Computed values

crystal & space group & system & functional & result & experiment \\
\hline
tetragonal ordered Ba$_{0.5}$Sr$_{0.5}$TiO$_3$ & P4mm & ε$_{biax}$ = -0.8% in the (001) plane & GGA-PBEsol & calculated smallest direct gap 2.290 eV & Ba0.5Sr0.5TiO3 (alloy, Pm-3m): smallest direct gap 3.96 eV (film, optical transmittance) \\
monoclinic BiSe$_2$ & C2/m & ε$_{biax}$ = +0.75% in the (001) plane & HSE06+D3(BJ) & calculated smallest direct gap 1.301 eV & - \\
orthorhombic SrTaNO$_2$ & Pmc2$_1$ & +1% [010] uniaxial strain & HSE & calculated smallest direct gap 2.361 eV; median energy of the optical transitions 8.112 eV; energy relative to the unstrained cell 0.924 meV/atom; uniaxial stress, positive in tension 2.384 GPa & unstrained SrTaNO2 (perovskite, I4/mcm): optical gap 2.1 eV (powder, from absorption onset wavelength, diffuse reflectance) \\
ZnHF & Pmn21 & - & r²SCAN & calculated smallest direct gap 3.704 eV & - \\